Within LDA, a (010)-oriented surface of Al1 B3 Cr1 in Cm (film thickness 4.4 Å) (remark: doubtful: it includes the strain energy of another functional's geometry) is found to have a surface energy of 2.81 J/m². rutile MnF2 in P42/mnm was studied in PBEsol (remark: not the ground state), where its magnetic moment equals 1.67 μB per atom. Within LDA, Ag1 Co10 Pd3 in Pm is found to have a magnetic moment of 1.26 μB per atom. Within HSE06@PBE, a sheet of BiSbTe3 in R3m (2 layers) (remark: doubtful) is found to have an electron affinity of 4.23 eV. A thin (100)-oriented layer of Hf1 O2 (with a thickness of about 7 Å) was studied in PBEsol (remark: doubtful), where its mean distance to the nearest neighbour equals 2.013 Å. Within mBJ, a substitutional hafnium impurity at the yttrium site (Hf(Y)) in scheelite-type YAsO4 (substitution level 1/4) is found to have a computed widest gap near the Fermi level of 2.258 eV and a computed gap between filled and empty levels of 1.922 eV. A (010)-oriented surface of Mo1 W1 in Cmmm (film thickness 4.4 Å) was studied in RPBE, where its density of states within about 0.2 eV of the Fermi level equals 0.992 states/eV per atom. Within optB88-vdW, a (11-20)-oriented surface of Cd1 Pb1 Se1 Te1 in P3m1 (film thickness 4.6 Å) (remark: doubtful: it includes the strain energy of another functional's geometry) is found to have a surface energy of 0.25 J/m². An isolated sheet of Mo1 O6 W1 in Pm (2-layer slab) was studied in rev-vdW-DF2 (remark: doubtful), where its electron affinity equals 8.37 eV. Ag1 As2 Pt1 Sr2 in P-6m2 was studied in PBEsol (remark: doubtful), where its density of states within about 0.4 eV of the Fermi level equals 0.331 states/eV per atom. Within PBEsol, a substitutional nitrogen impurity at the oxygen site (N(O)) in anatase-type ZrO2 in I41/amd (substitution level 1/20) is found to have a lattice constant a of 4.013 Å, a lattice constant c of 10.66 Å, a mean distance from the doped site to its 3 nearest neighbours of 2.153 Å and a change in volume per atom of 0.567 %. Within PBEsol, a (001)-oriented surface of β-PtI2 (film thickness 13.4 Å) is found to have an electron affinity of 5.18 eV. Within HSEsol, an isolated sheet of Janus SnSSe in P3m1 (3-layer slab) is found to have a computed smallest direct gap of 1.685 eV. Within r2SCAN, anhydrite (CaSO4) in Cmcm is found to have a volume of 12.7 Å³ per atom. When it is measured, the volume is 12.72 Å³/atom (diffraction). Within WC, α-Ti is found to have a density of states within about 0.2 eV of the Fermi level of 1.099 states/eV per atom and a mean Fermi velocity of 2.695 10⁵ m/s. A substitutional chlorine impurity at the selenium site (Cl(Se)) (site 3 of 4) in Se4 Sn1 Ti1 in P3m1 (substitution level 1/16) was studied in r2SCAN+D3(BJ), where its lattice constant a equals 3.699 Å, its lattice constant c equals 12.31 Å, its mean distance from the doped site to its 3 nearest neighbours equals 2.615 Å and its change in volume per atom equals -0.435 %. SrRuO3 in I4/mcm was studied in LDA (remark: doubtful: it includes the strain energy of another functional's geometry), where its formation energy equals -2.37 eV per atom. A substitutional nitrogen impurity at the oxygen site (N(O)) in α-SnO (12.5% N-doped, under +1.2% (001) epitaxial strain) was studied in PBE+D3(BJ), where its lattice constant a equals 3.883 Å, its lattice constant c equals 4.682 Å, its mean distance from the doped site to its 4 nearest neighbours equals 2.203 Å and its change in volume per atom equals -0.776 %. Cd2 Mg1 O6 Zn3 in C2 was studied in r2SCAN (remark: doubtful: it includes the strain energy of another functional's geometry), where its formation energy equals -1.65 eV per atom. Ga1 O4 Sc1 Zn1 in R3m was studied in PBEsol, where its lattice constant a equals 3.274 Å and its lattice constant c equals 25.51 Å. A (100)-oriented surface of Hf1 Se1 Si1 in P4/nmm (film thickness 9.0 Å) was studied in PBEsol, where its surface energy equals 1.78 J/m². Within MACE-MPA-0 (machine-learned potential), a (001)-oriented surface of Mo1 W2 in I4/mmm (film thickness 14.2 Å) is found to have a surface energy of 3.99 J/m². CoRh3Ag2Cu2 in P1 was studied in MACE-MPA-0 (machine-learned potential), where its bulk modulus equals 146 GPa. C4 Hf3 Ti1 in P4/mmm was studied in PBEsol (remark: without LO-TO splitting), where its highest zone-center phonon equals 715 cm⁻¹.